DFT results

r²SCAN predicts that DyThN2 [#166] has an atomic volume of 16.0 Å3/atom.

r²SCAN gives Be7NbO9F [#5] an atomic volume of 8.1 Å3/atom.

r²SCAN gives LaGaSb2 [#20] an atomic volume of 28.0 Å3/atom.

r²SCAN gives Ca3La2Pd2 [#15] an atomic volume of 31.2 Å3/atom.

In experiments on Ca2Bi (I4/mmm), the volume is 30.71 Å³/atom (diffraction). r2SCAN+rVV10 predicts that Ca2Bi [I4/mmm] has an atomic volume of 32.6 Å3/atom.

r2SCAN+rVV10 gives NbSeS [P63mc] an atomic volume of 20.9 Å3/atom.

r²SCAN gives ZrNiP [Pnma] an atomic volume of 14.1 Å3/atom.

When Cs2HgO2 (I4/mmm) is measured, the volume is 27.46 Å³/atom (diffraction). r²SCAN gives Cs2HgO2 [I4/mmm] an atomic volume of 28.4 Å3/atom.